{"formula": "strontium subnitride (Sr2N)", "sg": "R-3m, no. 166", "case": "ε_[0001] = +1.6%, uniaxial", "xc": "WC", "density of states N(E) averaged over approximately E_F ± 0.2 eV [states/eV per atom]": 0.280, "average v_F [10⁵ m/s]": 5.282, "E_strained − E_unstrained [meV per atom]": 1.213, "axial stress under uniaxial loading (tensile positive) [GPa]": 0.902}
{"formula": "Hg2MgS2Se", "sg": "P3m1, no. 156", "xc": "PBE", "ΔE_f [eV per atom]": -0.5}
{"formula": "GeCO4", "sg": "C2, no. 5", "xc": "HSEsol", "calculated bandgap energy [eV]": 4.5}
{"formula": "aluminum bromide (AlBr3)", "sg": "R-3, no. 148", "case": "fixed CrBr3 cell", "xc": "rev-vdW-DF2", "calculated E_g^dir [eV]": 3.777}
{"formula": "half-Heusler titanium nickel tin", "sg": "F-43m, no. 216", "case": "under biaxial strain of +1.5% in the (001) plane", "xc": "rev-vdW-DF2", "mean atomic volume [A^3/atom]": 18, "experiment": "unstrained TiNiSn (F-43m): volume 17.44 Å³/atom (diffraction)"}
{"formula": "SnTiBa2O6", "sg": "P4/mmm, no. 123", "xc": "PBE", "mean atomic volume [A^3/atom]": 14}
{"formula": "platinum monogermanide (PtGe)", "sg": "R-3m, no. 166", "xc": "PBE", "mean atomic volume [A^3/atom]": 23, "experiment": "PtGe (Pnma): volume 16.14 Å³/atom (diffraction)"}
{"formula": "ZnCdSSe", "sg": "Pmm2, no. 25", "xc": "Stillinger-Weber (force field)", "mean atomic volume [A^3/atom]": 24}
{"formula": "InAgAu4La2", "sg": "R-3m, no. 166", "xc": "LAK", "remark": "doubtful: it includes the strain energy of another functional's geometry", "ΔE_f [eV per atom]": -0.7}
{"formula": "gallium bismuthide (GaBi)", "sg": "P4/mmm, no. 123", "xc": "PET-MAD-S 1.6 (machine-learned potential)", "mean atomic volume [A^3/atom]": 26}
{"formula": "NbTa2CN2", "sg": "Amm2, no. 38", "xc": "LDA", "unit-cell parameter a [Å]": 2.883, "lattice parameter b [Å]": 9.094, "lattice parameter c [Å]": 5.146, "ρ [g/cm3]": 12.18, "avg. NN distance r_NN [Å]": 2.078}
{"formula": "B2 AgMg", "sg": "Pm-3m, no. 221", "case": "pressurized to 6 GPa", "xc": "PBEsol+D3(BJ)", "mean atomic volume [A^3/atom]": 16, "experiment": "AgMg (Pm-3m) at ambient pressure: volume 18.00 Å³/atom (diffraction)"}
{"formula": "In2Li2RbCs3Br12", "sg": "R3m, no. 160", "case": "fixed Cs3RbLi2In2Cl12 cell", "xc": "HSE06@PBE", "calculated E_g^dir [eV]": 3.509}
{"formula": "eta-Hf3N2", "case": "under biaxial strain of +1% in the (0001) plane", "xc": "SevenNet-l3i5 (machine-learned potential)", "E_strained − E_unstrained [meV per atom]": 3.143, "mean in-plane stress σ_∥ (positive = tensile) [GPa]": 3.521}
{"formula": "L10 FeNi", "xc": "EAM (force field)", "mean atomic volume [A^3/atom]": 11, "experiment": "volume 11.49 Å³/atom (diffraction)"}
{"formula": "Si2CGe", "sg": "P3m1", "xc": "LDA", "density of states N(E) averaged over approximately E_F ± 0.4 eV [states/eV per atom]": 0.187}